Calculated properties

hexagonal WPt$_5$ (P$\bar{6}$2m) / EAM (force field) / cell volume per atom 15.7 A^3/atom
orthorhombic MnFe$_2$Al$_3$ (Cmmm), at 6 GPa / PBEsol / cell volume per atom 11.5 A^3/atom
rhombohedral SrMg$_2$Au$_2$Pb$_2$ (R$\bar{3}$m) / rMS-RPBEl / cell volume per atom 25.2 A^3/atom
Lu6PdIn2 (P-62m) / r2SCAN / cell volume per atom 26.0 A^3/atom
GaAl4P2As3 (I-4m2) / PBEsol / cell volume per atom 21.8 A^3/atom
trigonal GeSc$_4$Se$_7$ (P$\bar{3}$m1) / r²SCAN+rVV10 / cell volume per atom 24.0 A^3/atom
cubic Mn$_4$CoCu$_7$Al$_4$ (P$\bar{4}$3m) / SevenNet-0 (machine-learned potential) / cell volume per atom 12.9 A^3/atom
Pt2Si3 (P63/mmc) / r2SCAN / cell volume per atom 15.9 A^3/atom
hexagonal Co$_4$PdCu (P$\bar{6}$), -0.8% uniaxial strain along [11-20] / PBEsol / cell volume per atom 11.3 A^3/atom
monoclinic ScBN$_2$ (C2/m), -1% uniaxial strain along [100] / PBEsol / cell volume per atom 9.0 A^3/atom
trigonal Ag$_7$Ga$_2$ (P$\bar{3}$m1), +1% uniaxial strain along [0001] / r²SCAN-L / cell volume per atom 17.6 A^3/atom
orthorhombic Co$_5$Ge$_3$ (Cmmm) / PET-OMat-S (machine-learned potential) / cell volume per atom 11.7 A^3/atom
monoclinic HgMoO$_4$ (P2/c) / HSE06 / cell volume per atom 13.2 A^3/atom; vs experimental value: HgMoO4 (C2/c): volume 13.58 Å³/atom (diffraction)
orthorhombic Cs$_2$TlBr$_3$ (Immm) / PET-OMat-S (machine-learned potential) / cell volume per atom 46.3 A^3/atom
monoclinic Ca$_2$CoNi$_3$ (C2/m), +2.4% uniaxial strain along [010] / PBEsol / cell volume per atom 14.8 A^3/atom
cubic Cs$_2$SiF$_6$ (Fm$\bar{3}$m) / SevenNet-0 (machine-learned potential) / cell volume per atom 20.7 A^3/atom; vs experimental value: volume 19.52 Å³/atom (diffraction)
trigonal Cu$_6$Hf$_2$TaAs$_6$ (P$\bar{3}$1m), -3% biaxial strain in the (11-20) plane / PBEsol / cell volume per atom 16.0 A^3/atom
trigonal RuCo$_2$NiAl$_2$ (P3m1), at 7.5 GPa / LDA (remark: doubtful) / cell volume per atom 11.0 A^3/atom
Zr2W3TiC6 (P4mm) / r2SCAN / cell volume per atom 11.2 A^3/atom
tetragonal Cr$_2$Co$_5$Ni (I4/mmm) / r²SCAN+rVV10 / cell volume per atom 10.9 A^3/atom
monoclinic C$_8$H$_4$I$_2$O$_2$ (C2/c) / LDA / cell volume per atom 13.2 A^3/atom
thoreaulite (Ta$_2$SnO$_6$), -4.5% biaxial strain in the (010) plane / PBEsol / cell volume per atom 12.2 A^3/atom; vs experimental value: unstrained Ta2SnO6 (Cc): volume 12.85 Å³/atom (diffraction)
rhombohedral Zr$_2$WTi$_2$C$_5$ (R$\bar{3}$m), at 12 GPa / HSE06 / cell volume per atom 10.7 A^3/atom
tetragonal MnAl (P4/mmm) / r2SCAN / cell volume per atom 13.4 A^3/atom
La₂ZnIrO₆ (P2₁/c) / MACE-MPA-0 (machine-learned potential) / cell volume per atom 13.0 A^3/atom
Ta5W3 (R32) / CHGNet 0.3.0 (machine-learned potential) / cell volume per atom 17.7 A^3/atom
orthorhombic Pt$_3$PdNi$_4$ (Pmm2) / EAM (force field) / cell volume per atom 12.8 A^3/atom
tetragonal Cs$_3$TaS$_4$ (I$\bar{4}$2m) / HSE06 / cell volume per atom 45.6 A^3/atom; vs experimental value: Cs3TaS4 (Pnma): volume 35.46 Å³/atom (153 K, diffraction)
rhombohedral LuAlH$_6$ (R$\bar{3}$m), at 8 GPa / r2SCAN / cell volume per atom 7.3 A^3/atom
trigonal BaSr$_2$Ti$_3$O$_9$ (P$\bar{3}$m1) / rigid-ion Morse (force field) / cell volume per atom 12.3 A^3/atom
tetragonal Ba$_4$Zr$_3$O$_{10}$ (I4/mmm) / PBEsol / cell volume per atom 15.4 A^3/atom
trigonal NbMn$_3$Ga$_2$C$_2$ (P3m1), spins alternating (11-20) planes / PBEsol / cell volume per atom 11.6 A^3/atom